Computed values

| formula | symmetry | system | functional | remark | net magnetic moment μ [Bohr magnetons per atom] | lab value |
|---|---|---|---|---|---|---|
| Fe3Co2Pt | P2/m | (100) surface, 6.3 Å film | PBEsol | - | 2.11 | - |
| MoFe2B4 | Immm | - | PBEsol | - | 0.20 | - |
| MnRhP4 | P2/m | - | LDA | - | 0.01 | - |
| TiNbO4 | - | (100)-oriented film, about 10 Å thick ({110} on the underlying tetragonal axes), with Se for the outermost O | PBEsol+U | - | 0.08 | - |
| Cr3Fe4 | C2/m | (100) surface, 12.4 Å film | PBEsol | doubtful | 1.35 | - |
| TaVN2 | P-6m2 | (11-20) slab, 5.7 Å film | PBEsol | - | 0.15 | - |
| YNi5 | P6/mmm | - | revPBE | - | 0.23 | - |
| TiVO4 | Pmc21 | - | HSE06 | - | 0.17 | - |
| orthorhombic MnP | Pnma | (001) surface, 5.8 Å film | PBE | - | 1.03 | - |
| CoPd | P-6m2 | - | PBEsol | - | 1.11 | CoPd (alloy, Fm-3m): saturation moment per atom 1.165 μB (magnetic induction) |
| TiCo3 | - | (111)-oriented film, about 8 Å thick | r2SCAN | doubtful | 0.75 | - |
| nickel | - | (001)-oriented film, about 9 Å thick, with Ru for the outermost Ni | PBEsol | - | 0.19 | - |